Bi3ScO6(11-20) surface (R-3, no. 148); DFT (r2SCAN); surface energy: 0.28 J/m²
Co2AlSn(311) surface (Fm-3m, no. 225); DFT (r2SCAN); surface energy: 1.61 J/m²
NiTeO4 (P21/c); DFT (r2SCAN); maximum on-site magnetic moment: 1.64 μB; saturation magnetic polarisation Js: 0.00 T; ferromagnetic stabilization energy relative to the lowest competing magnetic order: -31 meV per magnetic atom
Zr4BN3(100) surface (Pm-3m, no. 221); BEEF-vdW, on RPBE's structures; ΔE_ads of H* (DFT, BEEF-vdW): -0.28 eV
K2Si(01-15) surface (R-3m, no. 166); r2SCAN+rVV10; work function φ: 2.11 eV
In2AsS(101) surface (P4/mmm, no. 123); DFT (r2SCAN); surface energy: 0.41 J/m²
Zn3BeS4 (R3m, no. 160); a hybrid's calculation of manganese's light (HSE06 ΔSCF on r2SCAN+U's structure, scaled to measurement); photon energy of Mn(II) emission: 2.031 eV
NaBaYSe3 (Cmcm, no. 63); hybrid DFT (HSE06); magnetic moment: 0.00 μ_B/atom
TbRh2Ge2(105) surface (I4/mmm, no. 139); DFT (r2SCAN); surface energy: 1.38 J/m²
CrCoGe (P63/mmc, no. 194); DFT (r2SCAN); atomic volume: 12.5 Å³/atom; vs measured: volume 12.43 Å³/atom (300 K, diffraction)
pyroxene-type BiGaO3; hybrid DFT (HSE06); computed minimum direct energy gap: 3.17 eV; computed Eg (with SOC): 2.90 eV
Na6MgTi3Si2O8(PO4)4 (P1, no. 1); r2SCAN+rVV10; incompressibility: 101 GPa